{"formula": "MnCo2Al3", "sg": "P4/mmm", "xc": "MACE-MPA-0 (machine-learned potential)", "mean atomic volume [Å³/atom]": 12.1}
{"formula": "Ta5Nb4", "sg": "Fmmm", "case": "-0.75% uniaxial strain along [010]", "xc": "r2SCAN", "d_max from Ta to its first coordination shell [angstrom]": 2.882}
{"formula": "MoPO5", "sg": "C2/c", "case": "at 2 GPa", "xc": "r2SCAN", "lattice parameter a [angstrom]": 7.412, "unit-cell parameter b [angstrom]": 7.118, "unit-cell edge length c [angstrom]": 7.287, "volumetric mass density [g/cc]": 4.131, "mean nearest-neighbour (NN) spacing [angstrom]": 1.626, "d_min(P–first shell) [angstrom]": 1.520, "experiment": "MoPO5 (P4/n) at ambient pressure: density = 4.06 g/cm³ (single crystal, directly measured density)"}
{"formula": "NaCaP", "sg": "F-43m", "xc": "PBEsol+D3", "electron effective mass m* [m0]": 1.04}
{"formula": "SbIn3S4Te2", "sg": "Cm", "xc": "r2SCAN", "electron effective mass m* [m0]": 0.84}
{"formula": "MgHF", "sg": "I4_1md", "xc": "HSE06", "calculated band gap [eV]": 6.45}
{"formula": "Y5Sn3N8", "sg": "R-3m", "xc": "MS1", "remark": "doubtful: it includes the strain energy of another functional's geometry", "formation enthalpy [eV atom⁻¹]": -0.79}
{"formula": "Ni2AuSn4", "sg": "R-3m", "case": "at 4 GPa", "xc": "r2SCAN", "lattice parameter a [angstrom]": 4.188, "unit-cell edge length c [angstrom]": 26.32, "volumetric mass density [g/cc]": 9.833, "mean nearest-neighbour (NN) spacing [angstrom]": 2.609, "d_min(Ni–first shell) [angstrom]": 2.572, "d_max from Ni to its first coordination shell [angstrom]": 2.677, "experiment": "Ni2AuSn4 (R-3m) at ambient pressure: a = 4.226 Å (diffraction)"}
{"formula": "SiCl3", "sg": "R-3", "case": "(0001) in-plane biaxial strain of -2.4%, no out-of-plane cell relaxation", "xc": "HSE06+D3", "calculated minimum direct band gap [eV]": 6.564, "hole conductivity effective mass (directional harmonic mean) [m0]": 2.573, "total energy per atom referenced to zero strain [meV per atom]": 2.015, "mean in-plane stress σ∥ (positive = tensile) [GPa]": -0.387}
{"formula": "Al7P2AsSb4", "sg": "R3m", "xc": "HSE12s", "calculated minimum direct band gap [eV]": 1.000}
{"formula": "Ca2MgO3", "sg": "Immm", "xc": "r2SCAN", "formation enthalpy [eV atom⁻¹]": -3.04}
{"formula": "GaAlBSb3", "sg": "Cm", "xc": "r2SCAN", "mean atomic volume [Å³/atom]": 25.1}
{"formula": "Zr2PtCo3Si4", "sg": "P-4m2", "xc": "PET-OMat-S (machine-learned potential)", "C44 [GPa]": 85.99, "Voigt-Reuss-Hill Poisson ratio ν_VRH": 0.310, "speed of sound (longitudinal, polycrystalline) [km s⁻¹]": 6.012, "polycrystalline shear wave velocity [km s⁻¹]": 3.151, "θD from elastic constants [K]": 433.7}
{"formula": "W3SSe5", "sg": "Cm", "xc": "r²SCAN+D3(BJ)", "mean atomic volume [Å³/atom]": 20.2}
{"formula": "GeH4", "sg": "Cmcm", "xc": "r²SCAN+rVV10", "density of states N(E) averaged over approximately EF ± 0.2 eV [states/eV per atom]": 0.125, "energy relative to the P212121 phase [meV per atom]": 238.6}
{"formula": "TiSn3S6Se2", "sg": "C2", "xc": "SevenNet-l3i5 (machine-learned potential)", "formation enthalpy [eV atom⁻¹]": -0.57}